DFT results

PBEsol gives N2 Si1 Ti3 [#194] a bulk resistivity at room temperature of 45.3 μΩ-cm.
a fit to the RPA's screening (on r2SCAN's bands) predicts that orthorhombic LiInS<sub>2</sub> has a range-separation parameter of 1.19 Å⁻¹.
r2SCAN gives Ba1 O5 Y2 Zn1 [#62] a mean atomic volume of 13.8 Å3/atom. Experiment gives it a volume of 13.81 Å³/atom (diffraction).
r2SCAN+rVV10, from the optical spectrum gives Mg2 Sc1 Sn1 [#139] an intraband plasma frequency of 5.18 eV.
r2SCAN predicts that Cd3 Mn1 Te4 [#25] has a thermal-conductivity-weighted median phonon mean free path at 300 K from r2SCAN BTE calculations of 204.1 nm and a four-phonon contribution to the total scattering rate of heat-carrying phonons at 300 K (BTE, r2SCAN) of 28.2 %.
r2SCAN predicts that the (011) surface of TbPO4 [P21/c] (remark: 4f levels left out) has an ionization potential of 7.47 eV.
r2SCAN predicts that Ca2 Co2 Ge1 N1 [#71] has a mean atomic volume of 17.2 Å3/atom.
r2SCAN+rVV10 gives PbSi3Te4 [R3m] a lattice thermal conductivity along the most conductive direction at 300 K (BTE, r2SCAN) of 1.13 W/mK.
r2SCAN gives Gd1 K1 S4 [#125] an enthalpy of formation of -1.42 eV/atom.
r2SCAN, from the Fermi surface predicts that Pt1 Sc2 [#62] has an average Drude plasma frequency of 2.15 eV.
r2SCAN gives the (010) facet of C1 Hf3 Sb1 [#63] a surface formation energy of 1.40 J/m2.
Boltzmann equation in r2SCAN, with Zn's mass set to 24.3 predicts that Al10 O16 Zn1 [#160] (temperature: 300, mass of: Zn, mass: 24.3) has a coherence fraction κ<sub>C</sub>/(κ<sub>P</sub> + κ<sub>C</sub>) at 300 K from r2SCAN BTE calculations with one element's mass modified of 5.52 %, a four-phonon scattering fraction for heat-carrying modes at 300 K from the Boltzmann transport equation with r2SCAN and an altered atomic mass for one element of 2.1 %, a phonon MFP at 50% κ<sub>L</sub> accumulation at 300 K from the r2SCAN BTE with the atomic mass of one element modified of 105.7 nm, a BTE-calculated LTC along the a axis at 300 K using r2SCAN with one element assigned a different mass of 27.85 W/mK, a κ<sub>l</sub>,b (300 K, BTE, r2SCAN, mass substitution on one element) of 27.85 W/mK and a c-axis lattice thermal conductivity at 300 K from the Boltzmann transport equation in r2SCAN with the atomic mass of one element altered of 26.54 W/mK.